DFT results

BeHg3Se3Te in Amm2 / GGA-PBEsol (remark: without LO-TO splitting) / highest Γ-point phonon frequency 395 cm^-1
V₂Cu₅Ni in P-4m2 / GGA-PBEsol / power reflection coefficient at 589 nm 52.35 % / refractive index n (λ = 589 nm) 3.753 / Im(ñ) at 589 nm 2.985 / refractive index n (λ = 193 nm) 1.970 / Im(ñ) at 193 nm 1.419
Ba₂SrTi₃O₉ in Cm / r²SCAN / a 16.92 angstrom / cell parameter along the b axis 5.634 angstrom / c-axis lattice parameter 3.975 angstrom / crystallographic density D_x 5.696 g/cm3 / ⟨d_NN⟩ 2.068 angstrom / β (conventional cell) 90.13 °
AsAl₃N₂P₂ in P3m1, on the lattice of InAl3N2P2 / HSE / calculated smallest valence-to-conduction band gap at the same k-point 0.860 eV
KHSe in P2₁/m, on the lattice of RbHSe / GGA-PBEsol / Θ_D (elastic) 130.2 K
Sr₄V₃O₁₀ in I4/mmm / mBEEF (remark: not the ground state) / magnetic moment per atom 0.18 μB/atom
ordered In₀.₆Al₀.₄As₀.₄Sb₀.₆ in R3m / r²SCAN / average volume per atom 30.1 Å^3/atom
ScZrBi in I4/mmm, -4.5% biaxial strain in the (110) plane, other dimensions held / LDA / calculated band-gap energy 0.00 eV
ordered Mg₀.₅Hg₀.₅Te in Pmn2₁, -1.5% uniaxial strain along [010] / PET-OMAD-S (machine-learned potential) / average volume per atom 33.8 Å^3/atom
UAsTe in P4/nmm, +4.5% biaxial strain in the (001) plane, other dimensions held / GGA-PBEsol / density of states N(E) averaged over approximately E_F ± 0.2 eV 2.991 states/eV per atom / degree of spin polarisation around E_F 90.48 % / max. atomic spin moment m_s 2.112 μ_B / ΔE vs. the undeformed cell 55.33 meV atom⁻¹ / average of the two in-plane principal stresses (tension taken as positive) 7.246 GPa; vs observed: unstrained UAsTe (UGeTe type, I4/mmm): ordered moment 1.6 μB (for U)
ordered RuGe₀.₅Si₀.₅ in P2₁, -1.2% biaxial strain in the (010) plane / r²SCAN+rVV10 (remark: doubtful: the gap is so narrow that the bands may be crossed or inverted) / calculated band-gap energy 0.13 eV; vs observed: unstrained RuGe0.5Si0.5 (alloy, P213): band gap 0.2 eV (electrical transport)
Co₂Pd₃Fe₄ in C2/m / PET-OMat-S (machine-learned potential) / average volume per atom 13.0 Å^3/atom